Computed values

At the r²SCAN level, a (110)-oriented AlMoRh₂ surface (P4/mmm, no. 123) (4.0 Å thin film) shows a mean distance to the nearest neighbour of 2.532 Å, a distance between the film's outermost nuclei of 2.159 Å and a shortest distance between two atoms of 2.523 Å.
According to r²SCAN, substitutional Al on the Si site (Al_Si) (next to 3 Ge, 2 Si and 5 W) in Ge₃Si₅W₄ (Amm2, no. 38) (with 20% aluminum) has a lattice constant a of 9.213 Å, a lattice constant b of 4.607 Å, a lattice constant c of 8.035 Å, a mean distance from the doped site to its 10 nearest neighbours of 2.671 Å and a change in volume per atom of 1.208 %.
At the r²SCAN level, a neutral Mn-on-Co antisite in V6MnCo (P4/mmm) (32-atom cell, from the pure elements) shows a formation energy of 0.0 eV.
At the r²SCAN level, the (100) surface of Na2UO4 (Pbam) (11.4 Å film) shows an electron affinity of 4.1 eV.
According to r²SCAN, Sn substituting for Ga (site 3 of 5) in Ga5P4Sb (Cm) (1 in 15) has a substitution energy of 2.0 eV.
At the PET-OMat-S (machine-learned potential) level, Ga2Al2PAs3 (Pmm2) shows a volume of 23 Å³/atom.
According to HSE06, a (110)-oriented slab of CaInLaZn (roughly 8 Å in thickness, outermost Ca sites occupied by Eu) has a magnetic moment of 1.2 μB/atom.
According to r2SCAN+D3(BJ), neutral interstitial O (Oᵢ) in Ag₂Mg₆Rh (P3̄m1, no. 164) (36 atoms/cell) has a density of states within about 0.4 eV of the Fermi level of 0.334 states/eV per atom.
According to HSE06, a (101̄0)-oriented CsKNa₂Te₂ surface (P3̄m1, no. 164) (18.5 Å thin film) has a surface energy of 0.5 J/m2.
According to HSE12s, substitutional In on the Ge site (In_Ge) in post-perovskite magnesium metagermanate (Cmcm, no. 63) (with 16.7% indium) (remark: doubtful: differences from other cells or methods may come from unequal k-meshes, smearings or other settings) has a calculated widest gap near the Fermi level of 3.411 eV and a calculated gap between filled and empty levels of 0.361 eV. When undoped MgGeO3 (Pbca) is measured, the optical gap is 5.68 eV (polycrystal, 295 K, diffuse reflectance).
At the r2SCAN+D3(BJ)+SOC level, an isolated sheet of Bi₂F₁₂Zn (P1̄, no. 2) (2-layer stack) shows a calculated band gap of 2.9 eV.
At the PBEsol+DMFT level, substitutional Mg on the Ti site (Mg_Ti) in GeMn₂Ti (Fm3̄m, no. 225) (1-in-8 replacement) shows a largest lasting moment of a d shell in the paramagnet of 1.992 μB and a largest instantaneous moment of a d shell of 2.682 μB.